Calculated properties

Crystal	Symmetry	Case	experiment	Method	Remark	Calculated band gap [eV]
Be1 Se4 Te1 Zn4	Imm2	-	-	GW (G₀W₀@HSE06)	-	2.76
Nb1 O2	Pa3̄	-	Nb1 O2 (I41/a): band gap 0.88 eV	HSE	-	0.00
Br3 F1	Cmc2₁	at 2 GPa	-	rVV10	-	0.86
C1 Si5	I4̄m2	on the lattice of Ge5C	-	HSE	doubtful	0.30
As2 Ba2 Sr1	P3̄m1	-1.5% biaxial strain in the (0001) plane	-	HSE	-	1.11
scheelite LaNbO₄	-	-3% uniaxial strain along [001]	LaNbO4 (C2/c): optical gap 4.35 eV (from a fit that allows for excitons, at an unstated temperature, by diffuse reflectance, on a powder)	evGW0@PBEsol	-	6.39
3R-NbS2	R3m	+2.25% shear strain between [11-20] and [1-100]	unstrained NbS2 (2H, P63/mmc): band gap 0 eV (a metal, no gap)	rVV10	-	0.00
ordered AgTe₀.₂₅S₁.₇₅	P1	+3.6% biaxial strain in the (001) plane	-	DD-RSH-CAM	-	2.74
Au1 Bi1 Rb2	Cmcm	-	-	DD-PBE0	-	1.38
Mn2FeGe	F-43m	-	-	r2SCAN+rVV10	-	0.00
Ir2RhCu	Pmm2	-	-	HSE	-	0.00
Al3 As2 Cu1 S2	P4̄m2	-	-	HISS	-	2.68
Ga1 Ni1 Ru1 Si1	Pmmm	on the lattice of RuNiGaAl	-	HSE	-	0.00
LiGaSe2	P-4m2	-	LiGaSe2 (Pna21): band gap 3.57 eV	r2SCAN50	-	5.02
Cd3 Hg1 Te6 Zn2	P3m1	at 1 GPa	-	HSE	-	1.14
Al2 La2 Y1	Cmmm	-	-	r2SCAN+SOC	-	0.00
ordered LaIn₀.₅Ga₀.₅O₃	R3̄	-	-	HSE	-	5.00
Ba1 Li3	Pmmm	on the lattice of BaMg3	-	r²SCAN	-	0.00
In1 Pd3	Pm3̄m	+1.5% biaxial strain in the (111) plane, other dimensions held	-	HSE	-	0.00
Bi1 Ca2 Na2 Sb1	P4mm	-	-	HISS+SOC	-	1.21
Sc3Au2Rh	P4/mmm	-	-	HSE	-	0.00
ordered Cd₀.₅Mg₀.₅Se₀.₂₅Te₀.₇₅	Pmm2	-	-	HSE	-	2.11
In2 S2 Se1 Te1 Zn1	P1	-	-	DFT-LDA	-	0.80
O3 S1 Zn4	I4̄2m	-	-	LMBJ	-	2.75